Calculated properties

FeIrSi2 (P4/mmm); r2SCAN meta-GGA; ΔE_f: -0.22 eV per atom
Cs₅F₄Cl (C2/m); r2SCAN+D4; ΔE_f: -2.74 eV per atom
K₂PF₅ (I4mm); SevenNet-l3i5 (machine-learned potential); C44: 7.65 GPa; isotropic Poisson ratio (VRH): 0.298; v_L (polycrystal): 3.676 km/s; transverse sound velocity v_t of the polycrystalline aggregate: 1.973 km/s; Debye temperature from elastic constants: 252.1 K
AlAuPt₂ (P4/mmm), on the lattice of Pt2CuAl; HSE12; calculated band-gap energy: 0.00 eV
CdMg₃O₄ (Cmmm); DFT (PBEsol); Debye temperature from elastic constants: 646.1 K
fluorite calcium fluoride; SevenNet-l3i5 (machine-learned potential) (remark: without LO-TO splitting); highest optical phonon frequency at Γ: 302 cm-1; vs observed: highest zone-centre phonon = 323 cm⁻¹ (fluorite, single crystal, 300 K, Raman spectroscopy)
Ga₃B₄P₇ (I-4m2); DFT (PBEsol) (remark: doubtful: the gap is so narrow that the bands may be inverted); electron band mass: 0.33 m_e
PdCuHf₂ (Fm-3m); vdW-DF-cx; average DOS within approximately ±0.2 eV of the Fermi level: 0.995 states/eV per atom; Fermi velocity averaged over the Fermi surface: 3.808 10⁵ m/s
Rb2K2BeAsP (R3m); r2SCAN+D4; softest optical mode frequency at q = 0 (negative if unstable): 37.30 cm-1; ε_∞ (isotropic average): 4.116; static refractive index n(0) averaged over directions: 2.029
HfNbSi2O7 (C2); HSE06 hybrid DFT; calculated band-gap energy: 0.00 eV
SnLiNO (R3m); DFT (PBEsol); ΔE_f: -0.95 eV per atom
TeO₂ (tellurium dioxide) (Fdd2), +3% biaxial strain in the (001) plane; PBE0; calculated band-gap energy: 4.81 eV; vs observed: unstrained TeO2 (α, P41212): optical gap = 3.75 eV